First-principles data

We ran r2SCAN+rVV10 on the RuO2(110)/ML PdSe2 junction and found that its work of adhesion W_adh for rigid separation is 0.637 J/m2, its sheet-to-surface distance is 1.92 Å, its WF of the contact is 5.52 eV and its shift of the vacuum level caused by the 2D overlayer is -0.428 eV.
When cubic BAs(100) with a rock-salt MgO(100) overlayer is calculated with r2SCAN+rVV10, the work of interfacial separation is 1.10 J/m2, the shortest interfacial contact distance is 1.53 Å and the dipole-induced potential shift at the interface is -2.70 eV.
We ran HSE06 on monoclinic O2Zr in P21/c, No. 14 and found that its calculated direct gap Eg^dir is 5.26 eV. Experiment gives it a smallest direct gap of 5.3 eV (monoclinic, electron energy loss spectroscopy).
When tetragonal Fe2B(101) with a fcc Ni(110) overlayer is calculated with r2SCAN+rVV10, the work of interfacial separation is 5.41 J/m2, the shortest interfacial contact distance is 1.97 Å and the contact potential difference Φ(Ni) − Φ(Fe2B) is 0.0477 eV.
When rhombohedral MoS2(0001) with an orthorhombic OsAs2(001) overlayer is calculated with r2SCAN+rVV10, the work of interfacial separation is 0.867 J/m2, the shortest interfacial contact distance is 2.44 Å and the dipole-induced potential shift at the interface is -0.378 eV.
When Ni8P2Si in Immm, No. 71 is calculated with r²SCAN, the K0 is 215 GPa.
We ran r2SCAN+rVV10 with HSE06 band edges on PuBr3-type DyCl3(001) on top of orthorhombic RuAs2(010) (remark: 4f levels left out) and found that its valence-band offset (DyCl3 minus RuAs2) is -2.43 eV and its conduction-band offset (DyCl3 minus RuAs2) is 1.36 eV.
We ran r2SCAN+rVV10 on orthorhombic Au2O3(100) with a tetragonal SrGa4(101) overlayer and found that its shortest interfacial contact distance is 1.79 Å and its dipole-induced potential shift at the interface is -1.61 eV.
When La9In3O2 (lanthanum indium oxide) in P-3m1, No. 164 is calculated with r²SCAN, the V/N is 29 Å³/atom.
When cubic PbS(100) with a cubic AuZn(100) overlayer is calculated with r2SCAN+rVV10 (remark: this method failed a lab check: work of separation), the work of interfacial separation is 0.973 J/m2.
We ran r2SCAN+rVV10 on Fm-3m GeTe(100) on C2/m As2Te3(100), fit 2 and found that its work of interfacial separation is 0.327 J/m2, its shortest interfacial contact distance is 3.05 Å and its dipole-induced potential shift at the interface is -0.0227 eV.
When the fcc Pd(100)/hexagonal LaSeF(10-10) interface is calculated with r2SCAN+rVV10 with HSE06 band edges (remark: this method failed a lab check: a barrier's change between two metals on one substrate), the n-type Schottky barrier height is 1.52 eV and the p-type Schottky barrier height is 0.931 eV.
When Ni3ZnSi2 in P1 is calculated with r²SCAN, the density is 7.30 g/cm^3, the formation energy ΔEcp relative to the most competing phases is 16 meV per atom, the cohesive energy Ec is 4.56 eV atom⁻¹ and the N(EF) is 0.32 per eV per atom.
When TiSi2(010) (Fddd) with a tetragonal BaNb4O6(001) overlayer is calculated with r2SCAN+rVV10, the work of interfacial separation is 1.35 J/m2, the shortest interfacial contact distance is 2.06 Å and the contact potential difference Φ(BaNb4O6) − Φ(TiSi2) is -1.46 eV.
When the rock-salt NdTe(100)/monoclinic La2Si2O7(001) interface is calculated with r2SCAN+rVV10 with HSE06 band edges (remark: this method failed a lab check: a barrier's change between two metals on one substrate; 4f levels left out), the n-type Schottky barrier height is 1.45 eV and the p-type Schottky barrier height is 5.50 eV.
When AgCdAlTe3 (silver cadmium aluminum telluride) in I-42d, No. 122 is calculated with r²SCAN, the calculated Eg is 1.4 eV.